Benchmark for C4H9Cl3Sn (P21/m)

Volume
- expt.: 13.46 Å³/atom (203 K, diffraction)
- calculated, r²SCAN+rVV10: 12.78 Å³/atom